Calculated properties

Q: What does r2SCAN give for tetragonal ScInAl2N4 [P4/mmm]?
A: The volume is 10.4 A^3/atom.

Q: What does r2SCAN give for rhombohedral ordered Mg0.25Hg0.75S [R3m]?
A: The volume is 25.2 A^3/atom.

Q: What does r2SCAN give for monoclinic ZrTa5B6 [C2/m] (+2% biaxial strain in the (001) plane)?
A: The volume is 12.8 A^3/atom.

Task: estimate the Stillinger-Weber (force field) result for rhombohedral Hg4ZnSeTe4 [R3m] (+0.5% uniaxial strain along [0001]).
Answer: volume 31.5 A^3/atom

Q: What does PBEsol give for orthorhombic MgIn2ZnSn2 [Ibam]?
A: The volume is 24.1 A^3/atom.

Task: estimate the PET-MAD-S 1.6 (machine-learned potential) result for In4Ga2P5As [P3m1] (+1.5% uniaxial strain along [1-100]).
Answer: volume 24.5 A^3/atom

Task: estimate the r2SCAN result for Tl2GeSe3 [P-1].
Answer: volume 30.5 A^3/atom

Task: estimate the optPBE-vdW result for Zr3ScS4 [Pm-3m].
Answer: volume 18.1 A^3/atom

Task: estimate the PET-OMat-S (machine-learned potential) result for stannite Cu2HgSnTe4 (-1.2% uniaxial strain along [001]).
Answer: volume 31.1 A^3/atom

Task: estimate the PET-OMat-S (machine-learned potential) result for monoclinic Ni2AgS4 [P2/m].
Answer: volume 17.3 A^3/atom

Task: estimate the PBEsol result for YUO4 [P4/mmm] (+2.4% biaxial strain in the (001) plane).
Answer: volume 12.8 A^3/atom

Q: What does PET-OMat-S (machine-learned potential) give for monoclinic Cs2GeBr3Cl2I [Cm]?
A: The volume is 38.4 A^3/atom.

Task: estimate the PET-OMat-S (machine-learned potential) result for Nd3GeN [Pm-3m].
Answer: volume 24.0 A^3/atom

Q: What does PBEsol give for rhombohedral TiWCN [R3m]?
A: The volume is 9.9 A^3/atom.

Q: What does MACE-MPA-0 (machine-learned potential) give for Nb2HfO6 [C2/c]?
A: The volume is 12.5 A^3/atom.

Q: What does PET-OMat-S+D3(BJ) (machine-learned potential) give for monoclinic C18H10I2N2O4 [P21/c]?
A: The volume is 11.4 A^3/atom.
Measurements on it find a volume of 12.44 Å³/atom (293 K, diffraction).

Q: What does HISS+SOC give for rhombohedral TaTiCo3Cu [R3m] (+2.4% uniaxial strain along [0001])?
A: The volume is 12.4 A^3/atom.

Q: What does MS-PBEl give for monoclinic SiO2 [P21]?
A: The volume is 15.9 A^3/atom.
In experiments on SiO2 (P3221), the volume is 12.55 Å³/atom (diffraction).

Q: What does PBEsol give for cubic MnTiF6 [Fm-3m] (-1.5% biaxial strain in the (111) plane)?
A: The volume is 15.3 A^3/atom.

Task: estimate the r2SCAN+D3(BJ) result for triclinic C6H2B2Cl2O4 [P-1].
Answer: volume 12.8 A^3/atom
As measured, it has a volume of 13.04 Å³/atom (100 K, diffraction).

Q: What does MACE-MPA-0 (machine-learned potential) give for cubic Co7In [Fm-3m] (at 7.5 GPa)?
A: The volume is 11.7 A^3/atom.

Q: What does PET-MAD-S 1.6+D3(BJ) (machine-learned potential) give for rhombohedral KInF3 [R3]?
A: The volume is 18.8 A^3/atom.

Task: estimate the MEAM (force field) result for monoclinic Fe3Co2Ni7 [C2].
Answer: volume 11.2 A^3/atom

Task: estimate the PET-OMat-S (machine-learned potential) result for hexagonal ZrIrSi [P-62m].
Answer: volume 16.1 A^3/atom

Q: What does MACE-MPA-0 (machine-learned potential) give for rhombohedral RbPrSe2 [R-3m] (+0.8% biaxial strain in the (10-10) plane)?
A: The volume is 34.3 A^3/atom.
In experiments on unstrained RbPrSe2 (R-3m), the volume is 32.34 Å³/atom (153 K, diffraction).

Q: What does PET-OMat-S (machine-learned potential) give for orthorhombic PbCd2HgSe4 [Ama2]?
A: The volume is 32.7 A^3/atom.

Task: estimate the SOGGA result for tetragonal MnFe2MgN [P4/mmm].
Answer: volume 10.6 A^3/atom

Task: estimate the MS2 result for Ni3Sn-type Ti3In.
Answer: volume 17.7 A^3/atom

Q: What does r2SCAN give for rhombohedral Pb4CdS3Se2 [R3m]?
A: The volume is 26.4 A^3/atom.

Q: What does rVV10 give for C5H5Br2N [Pca21] (at 1.5 GPa)?
A: The volume is 12.0 A^3/atom.
When C5H5Br2N (Pca21) at ambient pressure is measured, the volume is 13.59 Å³/atom (293 K, diffraction).

Task: estimate the r2SCAN result for orthorhombic SiCoGe [Pnma] (-1% uniaxial strain along [010]).
Answer: volume 14.0 A^3/atom

Q: What does PBEsol give for monoclinic Ta4Pd3Au [Pm] (-0.5% biaxial strain in the (100) plane)?
A: The volume is 16.4 A^3/atom.